Computed values

Formula, Space group, Case, Theory, Remark, Result, expt.
monoclinic Pb3Sn, "C2/m, no. 12", -, PET-OMAD-S (machine-learned potential), doubtful, volume 29.1 Å³/atom, -
rhombohedral BeMgS4Zn2, "R3m, no. 160", "ε_[1-100] = +2.4%, uniaxial", r²SCAN, -, computed smallest direct gap 3.266 eV, -
MoReS2Te2, Pm, at 2 GPa, PBE+D3(BJ), -, volume 20.0 Å³/atom, -
trigonal Ir3Ni2RuSi3, "P3m1, no. 156", "ε_[0001] = -2%, uniaxial", PBEsol, -, volume 14.0 Å³/atom, -
monoclinic Cd3Te4Zn, "Pm, no. 6", -, PET-MAD-S 1.6 (machine-learned potential), without LO-TO splitting, highest zone-center phonon frequency 171 cm-1, -
monoclinic CoNi3Si4, "Pm, no. 6", -, PBE, -, density 5.957 g/cm³; mean distance to the nearest neighbour 2.280 Å; lattice constant a 5.215 Å; lattice constant b 3.245 Å; lattice constant c 5.721 Å; β of the conventional cell 90.16 °, -
orthorhombic NbO5Ta, "Pmn21, no. 31", -, HSE06@PBE, -, computed band gap 4.07 eV, -
zinc-blende AlAs, F-43m, "+4.5% uniaxial strain along [001], other dimensions held", PBE, -, computed smallest direct gap 1.309 eV, "unstrained AlAs (zinc blende, F-43m): smallest direct gap = 2.9 eV (photoresponse of surface barrier contact)"
cubic Al2AuPd, "Fm-3m, no. 225", using the Li2PdAu cell parameters, r2SCAN+rVV10, -, density of states within about 0.2 eV of the Fermi level 0.185 states/eV per atom; shear modulus (Hill average) 67.12 GPa; Young's modulus (Hill average) 185.7 GPa; elastic constant C11 301.7 GPa; elastic constant C12 247.7 GPa; elastic constant C44 121.4 GPa, -
rhombohedral InN4Sc3, "R-3m, no. 166", -, PBEsol, -, mean electron effective mass 0.42 m_e, -
NaLiSb2Se4, Pmm2, +2% uniaxial strain along [001], PBEsol, doubtful: the gap is so narrow that the bands may be inverted, mean electron effective mass 0.05 m_e, -
Pb3Hg3STe5, Pmmm, -, PBE, -, formation energy -0.15 eV/atom, -
trigonal CN4Nb4Ta, "P3m1, no. 156", -, PBE, -, lattice constant a 2.977 Å; lattice constant c 14.40 Å; density 9.328 g/cm³; mean distance to the nearest neighbour 2.227 Å, -
CoNiSi, F-43m, -, LDA, -, formation energy -0.10 eV/atom, -
Sn4S2TeSe, Pm, -, rVV10, -, formation energy -0.47 eV/atom, -
HfZrO4, P-4m2, -, LAK, doubtful: it includes the strain energy of another functional's geometry, energy relative to the Pmmn order 0.042 meV/atom, -
trigonal diindium trioxide, "P3121, no. 152", (11-20)-plane biaxial strain: +0.5%, r2SCAN+rVV10, -, mean electron effective mass 0.14 m_e, unstrained In2O3 (Ia-3): electron mass = 0.3 m_e (density-of-states)
hexagonal MoPb2, "P6222, no. 180", -, PBE, -, shear modulus (Hill average) 37.46 GPa; Young's modulus (Hill average) 98.46 GPa; elastic constant C11 121.0 GPa; elastic constant C12 57.15 GPa; elastic constant C13 67.97 GPa; elastic constant C33 187.5 GPa, -
Ti2CoAl, P4/mmm, -, PET-OMat-S (machine-learned potential), -, formation energy -0.35 eV/atom, -
monoclinic Br3Cl3Cs2Ge2, "Cm, no. 8", -, PET-OMAD-S (machine-learned potential), -, volume 31.8 Å³/atom, -
Y2Ge2Te5, P-3m1, P-3m1 order with 43% unlike pairs, rVV10, -, volume 32.4 Å³/atom, -
burnt lime, -, (001)-plane biaxial strain: +2%, r2SCAN+D3(BJ)-ATM, -, static dielectric constant 15.5, "unstrained CaO (Fm-3m): static permittivity = 11.8 (283 K, dielectric measurement at 2 MHz)"
hexagonal tungsten monocarbide, "P63mc, no. 186", (0001)-plane biaxial strain: +2.4%, LDA, -, lattice constant a 3.609 Å; lattice constant c 8.437 Å; density 13.67 g/cm³; mean distance to the nearest neighbour 2.063 Å; shortest distance from C to its first shell of neighbours 2.039 Å; longest distance from C to its first shell of neighbours 2.124 Å, "unstrained WC (hexagonal, P-6m2): density = 15.77 g/cm³ (theoretical)"
monoclinic GePt2Si, "P21, no. 4", -, PET-OMat-S (machine-learned potential), -, volume 16.7 Å³/atom, -